Benchmark for DyB2C2 (P4/mbm)

Volume: calculated: r²SCAN 10.12 Å³/atom; GGA-PBEsol 9.91 Å³/atom | lab: 10.16 Å³/atom (diffraction); 10.11 Å³/atom (diffraction)